DFT results

Task: estimate the r²SCAN result for Al2N4ScY (C2/m) (+2.4% biaxial strain in the (010) plane) (remark: without LO-TO splitting).
Answer: maximum zone-center phonon frequency (no LO-TO splitting) 670 cm^-1

Q: What does r²SCAN give for Cd2HgSSe2 (P3m1)?
A: The density of states within about 0.2 eV of the Fermi energy is 0.333 states/eV per atom.

Task: estimate the optB86b-vdW result for KAuI2 (potassium diiodoaurate) (P6_3/mmc).
Answer: volume 51.9 Å³ per atom

Q: What does r²SCAN give for AgPb2S4Y (P2/m) (remark: without LO-TO splitting)?
A: The maximum zone-center phonon frequency (no LO-TO splitting) is 283 cm^-1.

Q: What does r²SCAN give for CdNbNi2 (P4/mmm) (on the lattice of CdNbPt2)?
A: The calculated band gap E_g is 0.00 eV.

Q: What does r2SCAN+rVV10 give for AcCuO6Te (P312)?
A: The heat of formation is -1.88 eV per atom.

Q: What does MACE-MPA-0 (machine-learned potential) give for Au9LiNi2 (P-3m1) (on the lattice of LiPd2Au9)?
A: The minimum optical phonon frequency ω_min at the Γ point (imaginary modes negative) is 26.47 cm^-1.

Q: What does PET-OMAD-S+D3(BJ) (machine-learned potential) give for GePTe3 (R-3) (+1.5% biaxial strain in the (0001) plane) (remark: without LO-TO splitting)?
A: The maximum zone-center phonon frequency (no LO-TO splitting) is 283 cm^-1.

Task: estimate the PET-OMat-S (machine-learned potential) result for BiOSe (I4/mmm) (-1% uniaxial strain along [001]).
Answer: volume 21.1 Å³ per atom

Q: What does PBEsol give for H6MgSr2 (P-3m1)?
A: The arithmetic mean of the Voigt and Reuss shear moduli is 40.74 GPa, the Hill-averaged Young's modulus is 95.49 GPa, the c11 is 101.8 GPa, the c12 is 15.48 GPa and the c13 is 26.12 GPa.

Q: What does r²SCAN give for Ga2Ir3Sr (P6/mmm)?
A: The theoretical density is 12.57 g/cm³, the nearest-neighbor distance averaged over all atoms is 2.652 angstrom, the lattice parameter a is 5.604 angstrom, the unit cell dimension c is 3.905 angstrom and the ⟨d⟩ from the Ir site to its 8 NNs is 2.669 angstrom.

Q: What does r2SCAN+D3(BJ)-ATM give for α-gallium oxide (-3.6% biaxial strain in the (10-10) plane)?
A: The average ε_∞ is 3.936 and the polarization-averaged long-wavelength refractive index is 1.984.
Measurements on Ga2O3 (R-3c) find a refractive index of 2.01 (film, 269 nm, at 633 nm, spectroscopic ellipsometry). Measurements on unstrained Ga2O3 (α, corundum, R-3c) find an electronic permittivity of 3.69.

Task: estimate the r²SCAN result for orthorhombic cesium lead bromide (-1.6% uniaxial strain along [010]).
Answer: longest Cs–X distance (X = first-shell neighbor) 3.956 angstrom and avg. transverse strain ε_T 0.600 %

Task: estimate the HSE06 result for AgBr3 (R-3m).
Answer: calculated band gap E_g 1.54 eV

Q: What does r²SCAN give for AuBa2O4Sc (P4/mmm) (on the lattice of Ba2ScAgO4) (remark: without LO-TO splitting)?
A: The maximum zone-center phonon frequency (no LO-TO splitting) is 655 cm^-1.

Task: estimate the PBEsol result for AlAs3Ga2 (C222) (remark: doubtful).
Answer: average ε_∞ 12.22, average lattice thermal conductivity at 300 K 26.70 W m-1 K-1, κ_l,avg (300 K, no isotope scattering) 27.01 W m-1 K-1 and polarization-averaged long-wavelength refractive index 3.496

Task: estimate the PBEsol+DMFT result for 1T-vanadium diselenide (P-3m1).
Answer: largest paramagnetic-state d-shell local moment at long times 0.627 μ_B, largest instantaneous d-shell magnetic moment 1.931 μ_B and quasiparticle mass enhancement 1.616

Task: estimate the PBEsol result for antifluorite lithium telluride.
Answer: calculated band gap E_g 2.35 eV

Task: estimate the HSE06 result for Ba2PtAu (Amm2).
Answer: volume 32.0 Å³ per atom

Task: estimate the PET-OMAD-S (machine-learned potential) result for Ge2Si3 (Imm2).
Answer: volume 21.0 Å³ per atom

Q: What does N12-SX give for ordered ZrIn0.5Al0.5 (Cmmm)?
A: The calculated band gap E_g is 0.00 eV.

Task: estimate the HSE06 result for KPbSb (P6_3mc).
Answer: calculated smallest valence-to-conduction band gap at the same k-point 0.880 eV

Q: What does PBEsol give for LaLi2NaSb2 (P-3m1) (remark: doubtful)?
A: The low-frequency dielectric constant is 26.3.

Task: estimate the PET-OMat-S (machine-learned potential) result for AgAl3 (P2/c).
Answer: heat of formation 0.00 eV per atom

Q: What does HSE06+D3 give for PSF3 (thiophosphoryl fluoride) (Pmn2_1)?
A: The unit cell dimension b is 5.973 angstrom, the theoretical density is 2.017 g/cm³, the nearest-neighbor distance averaged over all atoms is 1.602 angstrom, the smallest first-neighbour distance of phosphorus is 1.538 angstrom and the longest P–X distance (X = first-shell neighbor) is 1.538 angstrom.

Task: estimate the PBEsol result for Cl5ORb2W (I4mm) (remark: without LO-TO splitting).
Answer: maximum zone-center phonon frequency (no LO-TO splitting) 949 cm^-1

Q: What does HSE06 give for Hf2Sc9Zr (Immm)?
A: The volume is 24.4 Å³ per atom.

Task: estimate the PBEsol result for CSi4Sn (Imm2).
Answer: compression modulus 93 GPa

Task: estimate the r2SCAN+D3(BJ) result for CdGa2GeO6 (P-3m1) (remark: without LO-TO splitting).
Answer: maximum zone-center phonon frequency (no LO-TO splitting) 821 cm^-1

Q: What does HSE06 give for hexagonal gallium phosphide (+1.6% uniaxial strain along [11-20])?
A: The calculated smallest valence-to-conduction band gap at the same k-point is 2.028 eV.
Experiment gives GaP (wurtzite, P63mc) a band gap of 2.13 eV (nanostructure, 4 K).

Q: What does r²SCAN give for PtSnZr (F-43m)?
A: The compression modulus is 147 GPa.

Q: What does r²SCAN give for GeO8Se2Tl2 (R-3m)?
A: The minimum optical phonon frequency ω_min at the Γ point (imaginary modes negative) is -89.92 cm^-1, the average ε_∞ is 4.130, the polarization-averaged long-wavelength refractive index is 2.032 and the birefringence (n_e − n_o) is -0.028.